## 1T-PdSe₂
HSE06 results
density of states N(E) averaged over approximately EF ± 0.4 eV: 0.276 states/eV per atom
maximum zone-centre phonon frequency ω_max of the modelled cell: 246.7 1/cm

## SC16 AlAs
PET-OMAD-S+D3(BJ) (machine-learned potential) results
formation enthalpy: -0.3 eV atom⁻¹
experiment: AlAs (F-43m): formation enthalpy -120 kJ/mol (298 K, thermochemical tables)